Simulation summary

1. Ni-Au-Sn compound Ni5AuSn2 in Amm2: DFT (PBE) atomic volume 14.3 Å^3/atom
2. CO2 (carbon dioxide) in P3221: DFT (PBE) lowest optical-branch frequency at the BZ center (negative for an imaginary mode) 192.8 cm⁻¹
3. zirconium nickel antimonide Zr5NiSb9 in P4/n: DFT (PBE) max. atomic spin moment m_s 0.000 Bohr magnetons
4. zinc tin oxide ZnSnO2 in P4mm: MACE-MPA-0 (machine-learned potential) (remark: doubtful: it includes the strain energy of another functional's geometry) enthalpy of formation -1.24 eV/atom
5. SnSi3C4 in P3m1, (0001) in-plane biaxial strain of +2%: GFN1-xTB (tight binding) calculated E_g^dir 2.844 eV
6. VAlO3 in R3c, spins alternating (10-10) planes: HSEsol net magnetic moment μ 0.00 μB/atom
7. CaTiO3 (calcium titanium oxide) in Pm-3m, lattice parameters set to SrTiO3 values: PET-OMat-S+D3(BJ) (machine-learned potential) lowest optical-branch frequency at the BZ center (negative for an imaginary mode) -162.6 cm⁻¹
8. Ho-Pt-Bi compound HoPtBi in F-43m: DFT (PBEsol) (remark: not the ground state) volumetric mass density 12.77 g/cm³, mean nearest-neighbor separation 2.886 Å, unit-cell parameter a 6.664 Å, mean bond length between the Ho site and its 4 nearest neighbours 2.886 Å; vs experiment: a = 6.632 Å (powder X-ray diffraction)
9. SnGeSSe in Pmc21, +0.5% uniaxial strain parallel to [001]: DFT-LDA elastic strain energy 0.122 meV atom⁻¹, stress along the uniaxial loading direction (positive for tension) 0.351 GPa
10. SiO2 in I41/amd, at 9 GPa: rigid-ion Morse (force field) enthalpy difference with respect to the P3121 structure 112.4 meV atom⁻¹
11. TaSbO5 in I4mm: DFT (PBEsol) atomic volume 18.6 Å^3/atom
12. PbFI, 2D slab, in-plane strain: -1.5%, biaxial: vdW-DF-cx EA 4.13 eV
13. SbSc3O6 in R3: SevenNet-l3i5+D3(BJ) (machine-learned potential) arithmetic mean of the Voigt and Reuss shear moduli 54.21 GPa, Young's modulus (Voigt–Reuss–Hill average) 141.5 GPa, elastic tensor component C11 216.0 GPa, elastic tensor component C12 118.7 GPa, elastic tensor component C13 75.55 GPa, elastic tensor component C33 152.6 GPa
14. WGeSi in I4mm, -3% biaxial strain in the (001) plane: DFT (PBE) atomic volume 13.9 Å^3/atom
15. Li-Mg-Tl compound LiMg2Tl in Fm-3m: WC atomic volume 20.6 Å^3/atom; vs experiment: volume 19.97 Å³/atom (diffraction)
16. indium gallium nitride InGaN2 in P3m1, external pressure of 2 GPa: HSEsol calculated E_gap 1.29 eV; vs experiment: In0.5Ga0.5N (alloy, wurtzite, P63mc): band gap 1.75 eV (film, 295 K, optical absorption)